Task: estimate the DFT-r2SCAN result for Hg$_{4}$Mg$_{3}$Se$_{2}$Te$_{5}$ in R3m, no. 160 (+1.6% [0001] uniaxial strain, lateral dimensions fixed).
Answer: E$_{strain}$ 1.726 meV/atom and longitudinal stress in uniaxial tension (+) or compression (−) 1.075 GPa

Task: estimate the MACE-MPA-0+D3(BJ) (machine-learned potential) result for ordered ScTa$_{0.5}$Nb$_{0.5}$O$_{4}$ in P2, no. 3.
Answer: shear modulus (VRH average) 66.79 GPa, VRH Young's modulus 176.7 GPa, Voigt-Reuss-Hill Poisson ratio ν$_{VRH}$ 0.323, polycrystalline P-wave velocity 6.652 km/s, polycrystalline transverse sound velocity 3.402 km/s and Debye characteristic temperature from elastic data 498.5 K

Q: What does PET-OMat-S (machine-learned potential) give for W$_{3}$Ag in Fm-3m, no. 225 (fixed FeW$_{3}$ cell) (remark: without LO-TO splitting)?
A: The ω$_{max}$(Γ) is 220 cm⁻¹.

In experiments on SbF3 (Ama2), a = 7.26, b = 7.46, c = 4.95 Å (diffraction, on the paper's own axes) and the density is 4.38 g/cm³ (orthorhombic, 298 K).
Q: What does HSE06+D3 give for SbF$_{3}$ in Ama2, no. 40?
A: The unit cell dimension a is 7.072 angstrom, the theoretical density is 4.497 g/cm3 and the average nearest-neighbor distance is 1.967 angstrom.

Task: estimate the DFT-PBEsol result for a 2D slab of As$_{5}$P (remark: doubtful: the gap is so narrow that the bands may be inverted).
Answer: m$_{e}$* 0.20 m_0

Task: estimate the r²SCAN+rVV10 result for ordered MoSe$_{1.5}$Te$_{0.5}$ in R3m, no. 160.
Answer: c$_{13}$ 13.97 GPa, c$_{33}$ 42.87 GPa, c$_{44}$ 15.38 GPa and Voigt-Reuss-Hill Poisson ratio ν$_{VRH}$ 0.221

Experiment gives Cu2ZnSnSe4 (I-42m) a volume of 22.93 Å³/atom (diffraction).
Task: estimate the DFT-r2SCAN result for kesterite Cu2ZnSnSe4 in I-4.
Answer: atomic volume 23 Å3/atom

Task: estimate the DFT-r2SCAN result for AlVZnO$_{4}$ in Imma, no. 74 (in the ferromagnetic phase).
Answer: density of states within about 0.4 eV of the Fermi energy 0.208 states/eV per atom, spin polarisation near the Fermi level 100 % and largest single-site spin moment (m$_{max}$) 1.860 Bohr magnetons

Task: estimate the DFT-r2SCAN result for CdGeO3 in R-3c (on the lattice of ZnGeO3).
Answer: average nearest-neighbor distance 1.909 angstrom and average nearest-neighbor distance at the 3-coordinate Cd site 2.128 angstrom

Q: What does evGW0@r²SCAN give for PbSbAsO$_{6}$ in P312, no. 149 (fixed BaSbAsO$_{6}$ cell)?
A: The calculated minimum direct band gap is 4.959 eV.

Task: estimate the DFT-r2SCAN result for WFeSe$_{4}$ in P2/c, no. 13 (remark: doubtful: it includes the strain energy of another functional's geometry).
Answer: ΔH$_{f}$ -0.2 eV/atom

Task: estimate the DD-PBE0 result for CdNaF$_{3}$ in R3c, no. 161 (+2% [11-20] uniaxial strain, lateral dimensions fixed).
Answer: calculated energy gap 8.3 eV

Task: estimate the PBEsol+SOC result for LaMn2GeSi in I4mm (+1.5% biaxial strain in the (001) plane).
Answer: density of states within about 0.2 eV of the Fermi energy 0.633 states/eV per atom, largest single-site spin moment (m$_{max}$) 1.907 Bohr magnetons and magnitude of the largest atomic orbital magnetic moment 0.029 Bohr magnetons

Task: estimate the SevenNet-l3i5 (machine-learned potential) result for Y$_{3}$Si$_{2}$C$_{2}$ in I4/mmm, no. 139.
Answer: frequency of the lowest Γ-point optical mode (negative values denote imaginary frequencies) 80.22 cm⁻¹

Q: What does PBEsol+DMFT give for Cu$_{2}$MoB$_{4}$ in Immm, no. 71 (uniaxially strained by +0.75% along [010])?
A: The calculated energy gap is 0.0 eV.

Task: estimate the DFT-HSE06 result for AlCaNO in Pca2$_{1}$, no. 29.
Answer: calculated energy gap 3.5 eV

Task: estimate the MACE-MPA-0 (machine-learned potential) result for AlCsS$_{2}$ in R-3m, no. 166.
Answer: c$_{44}$ 29.15 GPa, Voigt-Reuss-Hill Poisson ratio ν$_{VRH}$ 0.268, polycrystalline P-wave velocity 4.679 km/s, polycrystalline transverse sound velocity 2.635 km/s and Debye characteristic temperature from elastic data 304.3 K

Task: estimate the DFT-r2SCAN result for Ti$_{2}$HgC in R-3m, no. 166.
Answer: density of states within about 0.2 eV of the Fermi energy 0.457 states/eV per atom and avg. Fermi velocity v$_{F}$ 3.748 10⁵ m/s

Q: What does vdW-DF-C09 give for TiCdInCl$_{6}$ in P312, no. 149?
A: The largest single-site spin moment (m$_{max}$) is 0.868 Bohr magnetons.

Task: estimate the DFT-r2SCAN result for Mg$_{3}$BN$_{3}$ in P4/mmm, no. 123 (under biaxial strain of +0.75% in the (100) plane).
Answer: calculated energy gap 0.6 eV

Q: What does r²SCAN+SOC give for ordered LaAl$_{0.75}$Ga$_{0.25}$ in C2/m, no. 12?
A: The atomic volume is 26 Å3/atom.

Q: What does rev-vdW-DF2 give for CrSiSe$_{3}$ in R-3, no. 148?
A: The magnetic moment per atom is 0.6 μB/atom.

Task: estimate the r²SCAN+D3(BJ) result for GeClF$_{3}$ in Cmc2$_{1}$, no. 36 (at a pressure of 3 GPa).
Answer: m$_{e}$* 0.60 m_0

Task: estimate the DFT-PBEsol result for Cu$_{4}$Ni$_{3}$Ru in P-4m2, no. 115 (remark: without LO-TO splitting).
Answer: ω$_{max}$(Γ) 276 cm⁻¹

Q: What does DFT-HSE06 give for ordered PbMgS$_{0.5}$Se$_{1.5}$ in P4mm, no. 99 (under biaxial strain of +1.5% in the (110) plane)?
A: The unit cell dimension a is 4.171 angstrom, the lattice parameter c is 11.67 angstrom, the theoretical density is 5.990 g/cm3, the average nearest-neighbor distance is 2.681 angstrom, the shortest Se–X distance (X in the first shell) is 2.647 angstrom and the distance from selenium to the furthest atom in its first coordination sphere is 3.506 angstrom.

Task: estimate the DFT-HSE06 result for ReMnB$_{8}$ in P2/m, no. 10 (fixed MnFeB$_{8}$ cell).
Answer: density of states within about 0.2 eV of the Fermi energy 0.121 states/eV per atom, spin polarisation near the Fermi level -13.22 % and largest single-site spin moment (m$_{max}$) 0.699 Bohr magnetons

Q: What does DFT-r2SCAN give for Hf$_{2}$AlLiO$_{6}$ in Pmm2, no. 25 (fixed LiAlTi$_{2}$O$_{6}$ cell)?
A: The average nearest-neighbor distance is 1.869 angstrom and the average nearest-neighbor distance at the 4-coordinate Hf site is 1.938 angstrom.

Task: estimate the PBEsol+DMFT result for RhCaCl$_{6}$ in R-3, no. 148 (shear strain of +2.25% between the [0001] and [11-20] directions).
Answer: calculated energy gap 0.0 eV

Task: estimate the DFT-PBEsol result for Co$_{6}$Ge$_{5}$Al in Cmmm, no. 65 (remark: without LO-TO splitting).
Answer: ω$_{max}$(Γ) 316 cm⁻¹

Task: estimate the DFT-r2SCAN result for KInBiH in P3m1.
Answer: bulk modulus 21 GPa

Q: What does DD-r²SCANH give for SnNaCl$_{3}$ in P1, no. 1 (fixed AgSnCl$_{3}$ cell)?
A: The calculated minimum direct band gap is 5.310 eV.

Task: estimate the DFT (LDA) result for KRbCu2C4 in P4/mmm (remark: doubtful: it includes the strain energy of another functional's geometry).
Answer: ΔH$_{f}$ 0.4 eV/atom